First-principles data

formula & symmetry & system & theory & cell volume per atom [A^3/atom] & experiment \\
\hline
Au$_3$AgSn$_3$ & Cm & - & DFT (PBEsol) & 22 & - \\
Ta$_5$TiGa$_2$C$_2$ & Amm2 & - & HSE06 hybrid DFT & 14 & - \\
BaCuTeF & P4/nmm & - & PET-OMat-S (machine-learned potential) & 24 & - \\
BaPb$_2$GaO$_4$F & I4/mcm & - & r2SCAN meta-GGA & 16 & - \\
LaSnO & P4/nmm & - & MACE-MPA-0 (machine-learned potential) & 23 & - \\
CuAu5In2 & Pmm2 & +2% biaxial strain in the (010) plane & DFT (PBEsol) & 17 & - \\
CdAlBr$_5$ & Immm & - & HSE06 hybrid DFT & 30 & - \\
Ta$_2$O$_5$ & Cmmm & - & r2SCAN meta-GGA & 14 & Ta2O5 (Pmmm): volume = 12.73 Å³/atom (diffraction) \\
tetragonal BiOBr & P4/nmm & - & optB88-vdW & 22 & volume = 20.64 Å³/atom (diffraction) \\
Nb$_2$W$_3$S$_2$Se$_8$ & P3m1 & - & rev-vdW-DF2 & 20 & - \\
V$_2$Mn$_3$Al & P4/mmm & - & DFT (PBEsol) & 12 & - \\
TiSi$_3$O$_8$ & P2/m & (001)-plane biaxial strain: +1% & SevenNet-0 (machine-learned potential) & 9 & - \\
Mg$_2$C$_3$ & Pnnm & (001)-plane biaxial strain: +1% & rSCAN & 13 & - \\
LuMoN3 & Ama2 & - & DFT-LDA & 13 & - \\
MgInFeCl6 & P312 & - & DFT (PBEsol) & 23 & - \\
Pb$_2$CdSnTe$_4$ & Fmmm & - & PET-OMat-S (machine-learned potential) & 33 & - \\
CsCl-type RhAl & - & (001)-plane biaxial strain: -0.75% & AM05 & 13 & - \\
ε-TaN & P-62m & +3% [1-100] uniaxial strain & DFT (PBEsol) & 11 & unstrained TaN (P-62m): volume = 11.34 Å³/atom (diffraction) \\
W$_2$AlC & P6$_3$/mmc & - & r²SCAN+SOC & 13 & - \\
ordered TiMo$_{0.5}$W$_{0.5}$Ag$_3$Al$_3$ & Fmmm & -2.4% [010] uniaxial strain & EAM (force field) & 17 & - \\
ordered Si$_{0.4}$Ge$_{0.6}$ & R3m & under 3 GPa pressure & PET-OMAD-S (machine-learned potential) & 21 & - \\
SrLiTeF & P4/nmm & - & HSE06 hybrid DFT & 22 & - \\
ordered AgAl$_{0.5}$Ga$_{0.5}$S$_2$ & I-42m & - & HSE06 hybrid DFT & 21 & - \\
Cd$_2$HgS$_2$Te & Cm & under 1 GPa pressure & DFT-LDA & 26 & - \\
Y$_2$ZnMnO$_6$ & C2/m & ferromagnetic order & r2SCAN meta-GGA & 11 & - \\
TaNiGe & P4/nmm & - & MACE-MPA-0 (machine-learned potential) & 15 & - \\
ordered GaAs$_{0.875}$Sb$_{0.125}$ & I-42m & - & r2SCAN meta-GGA & 23 & - \\
Hf2Ir2Co2ZnIn & P-4m2 & - & TPSS & 15 & - \\
Pd$_4$CoNi$_4$ & I4/mmm & - & SevenNet-0 (machine-learned potential) & 13 & - \\
Pt$_6$GaGe & I-42m & - & r2SCAN meta-GGA & 15 & - \\
YBa$_2$Ag$_3$O$_6$ & P4/mmm & - & r²SCAN-L & 17 & - \\
La$_4$PdO$_7$ & C2/m & -0.5% [001] uniaxial strain & r2SCAN meta-GGA & 15 & unstrained La4PdO7 (C2/m): volume = 15.51 Å³/atom (diffraction) \\